{"formula": "orthorhombic zinc silicon nitride", "xc": "G0W0 from r2SCAN", "calculated band gap by G0W0 [eV]": 5.23}
{"formula": "ZnAlPSe", "sg": "Pmn21", "xc": "G0W0 from r2SCAN", "calculated band gap by G0W0 [eV]": 3.24}
{"formula": "Kurrol's salt (sodium metaphosphate)", "sg": "P21/c", "xc": "G0W0 from r2SCAN", "calculated band gap by G0W0 [eV]": 9.16}
{"formula": "eitelite Na2Mg(CO3)2", "xc": "G0W0 from r2SCAN", "calculated band gap by G0W0 [eV]": 8.84}
{"formula": "As2Te2Se", "sg": "R-3m", "xc": "G0W0 from r2SCAN", "calculated band gap by G0W0 [eV]": 0.71, "expt.": "As2Te2Se (amorphous): optical gap 0.83 eV (298 K, photon energy where absorption coefficient is about 8 cm-1, optical transmission)"}
{"formula": "CaGeO3", "sg": "Cmcm", "xc": "G0W0 from r2SCAN", "calculated band gap by G0W0 [eV]": 5.34}
{"formula": "Mg5CdO6", "sg": "C2/m", "xc": "G0W0 from r2SCAN", "calculated band gap by G0W0 [eV]": 5.68}
{"formula": "Ba5Bi5O13", "sg": "C2", "xc": "G0W0 from r2SCAN", "calculated band gap by G0W0 [eV]": 0.95}
{"formula": "chalcopyrite BeSnAs2", "xc": "G0W0 from r2SCAN", "calculated band gap by G0W0 [eV]": 1.42}
{"formula": "SrAl2O4", "sg": "P21", "xc": "G0W0 from r2SCAN", "calculated band gap by G0W0 [eV]": 7.40, "expt.": "optical gap 6.5 eV (onset of fundamental absorption in VUV spectra)"}
{"formula": "BaCaTi2O6", "sg": "I4mm", "xc": "G0W0 from r2SCAN", "calculated band gap by G0W0 [eV]": 3.88}
{"formula": "zinc-blende gallium arsenide", "sg": "F-43m", "xc": "G0W0 from r2SCAN", "calculated band gap by G0W0 [eV]": 1.28, "expt.": "band gap 1.42 eV (zincblende, 298 K)"}